Ga$_{2}$AlN$_{3}$ (Imm2), (010) slab
functional: DFT-r2SCAN
ionization energy: 6.04 eV

SrAlSiH (P3m1), (11$\bar{2}$0) slab
functional: DFT-r2SCAN
ionization energy: 4.11 eV

Sr$_{24}$CrHf$_{5}$O$_{36}$ (P$\bar{3}$), (1$\bar{1}$0) slab
functional: DFT-r2SCAN
ionization energy: 3.11 eV

Li$_{4}$C$_{3}$ (C2/m), (110) slab
functional: DFT-r2SCAN
ionization energy: 2.29 eV

LaC$_{2}$IO$_{6}$ (C2/c), (22$\bar{1}$) slab
functional: r²SCAN+rVV10
ionization energy: 6.27 eV

wurtzite CdTe (P6$_{3}$mc), (10$\bar{1}$0) slab
functional: r²SCAN+rVV10
ionization energy: 5.53 eV
experiment: CdTe (F-43m): ionisation energy = 5.8 eV

Li3LaAs2 (P-3m1), (0001) surface
functional: DFT-r2SCAN
ionization energy: 3.33 eV

Zn$_{2}$SiO$_{4}$-IV, (001) slab
functional: DFT-r2SCAN
ionization energy: 7.50 eV

ZnAl$_{2}$GeN$_{4}$ (I$\bar{4}$2m), (102) slab
functional: DFT-r2SCAN
ionization energy: 5.34 eV

AgBiP$_{2}$Se$_{6}$ (R$\bar{3}$), (0001) slab
functional: r²SCAN+rVV10
ionization energy: 5.87 eV

HgZn$_{2}$Se$_{3}$ (Imm2), (100) slab
functional: DFT-r2SCAN
ionization energy: 5.80 eV

moganite (SiO$_{2}$) (C2/c), (20$\bar{1}$) slab
functional: r²SCAN+rVV10
ionization energy: 8.43 eV
experiment: SiO2 (amorphous): ionisation energy = 9.4 eV

Ba$_{3}$Tc$_{2}$O$_{8}$ (R$\bar{3}$m), (01$\bar{1}$5) slab
functional: DFT-r2SCAN
ionization energy: 3.66 eV

Pb$_{4}$SeS$_{3}$ (R$\bar{3}$m), (01$\bar{1}$8) slab
functional: r²SCAN+rVV10
ionization energy: 4.63 eV

InGeSe (R-3m), (0001) surface
functional: DFT-r2SCAN
ionization energy: 5.73 eV

AgZn$_{2}$AlO$_{4}$ (Pmn2$_{1}$), (010) slab
functional: DFT-r2SCAN
ionization energy: 5.48 eV

Ca$_{2}$ZnP$_{2}$ (Cmc2$_{1}$), (130) slab
functional: r²SCAN+rVV10
ionization energy: 3.57 eV

Cu2ZnSiTe2Se2 (C2), (100) surface
functional: r²SCAN+rVV10
ionization energy: 4.75 eV

RbLaSiS4 (Pnma), (100) surface
functional: DFT-r2SCAN
ionization energy: 4.28 eV

Sr$_{3}$GaN$_{3}$ (P6$_{3}$/m), (0001) slab
functional: DFT-r2SCAN
ionization energy: 3.54 eV

ZnInAsSe (I2$_{1}$2$_{1}$2$_{1}$), (102) slab
functional: DFT-r2SCAN
ionization energy: 5.46 eV

SrZr$_{2}$O$_{5}$ (Pnma), (100) slab
functional: DFT-r2SCAN
ionization energy: 5.20 eV

YInN$_{2}$ (Pna2$_{1}$), (100) slab
functional: DFT-r2SCAN
ionization energy: 3.93 eV

CdZn$_{4}$S$_{5}$ (Cmc2$_{1}$), (100) slab
functional: DFT-r2SCAN
ionization energy: 6.32 eV

cubic GaP, (110) slab
functional: DFT-r2SCAN
ionization energy: 5.54 eV
experiment: ionisation energy = 6.01 eV ((110) face)

Rb$_{2}$HgSe$_{2}$ (Pbam), (021) slab
functional: r²SCAN+rVV10
ionization energy: 4.50 eV

Ba3MgTa2O9 (P63/mmc), (11-20) surface
functional: DFT-r2SCAN
ionization energy: 5.93 eV

La$_{3}$AlO$_{6}$ (Cmc2$_{1}$), (110) slab
functional: DFT-r2SCAN
ionization energy: 4.77 eV

Zn3Al2Te6 (C2), (20-1) surface
functional: r²SCAN+rVV10
ionization energy: 5.38 eV

BaZnOTe (P63mc), (10-10) surface
functional: r²SCAN+rVV10
ionization energy: 4.63 eV

SrSnS$_{3}$ (Pnma), (001) slab
functional: DFT-r2SCAN
ionization energy: 6.64 eV

Bi$_{4}$O$_{3}$(BO$_{3}$)$_{2}$ (P2$_{1}$/c), (101) slab
functional: r²SCAN+rVV10
ionization energy: 4.98 eV